Lattice constant c: theory against experiment

### Te4O9 (R-3)
| source | value | notes |
|---|---|---|
| r²SCAN+D3(BJ) | 14.49 Å | calculated |
| rev-vdW-DF2 | 14.39 Å | calculated |
| r²SCAN+rVV10 | 14.46 Å | calculated |
| expt. | 14.486 Å | single crystal, X-ray diffraction |

### SrH4N2 (I41/amd)
| source | value | notes |
|---|---|---|
| HSE06 | 11.12 Å | calculated |
| expt. | 10.91 Å | - |

### Hg3Li (P63/mmc)
| source | value | notes |
|---|---|---|
| PBE | 4.795 Å | calculated |
| r²SCAN | 4.783 Å | calculated |
| PBEsol | 4.782 Å | calculated |
| expt. | 4.79 Å | Ni3Sn type |

### GdRbS2 (R-3m)
| source | value | notes |
|---|---|---|
| PBEsol | 22.65 Å | calculated |
| expt. | 22.9 Å | 293 K, diffraction |
| expt. | 22.88 Å | α-NaFeO2 type, X-ray diffraction |
| expt. | 22.874 Å | 293 K, diffraction |